Calculated properties

hcp Y [P6₃/mmc] by PBE (remark: without LO-TO splitting) => ω_max(Γ) 148 1/cm
10H-ZnS, +1.5% biaxial strain parallel to (0001) by PBEsol => volume 19.6 Å3/atom [expt.: unstrained ZnS (10-layer polytype, P63mc): volume = 19.76 Å³/atom (diffraction)]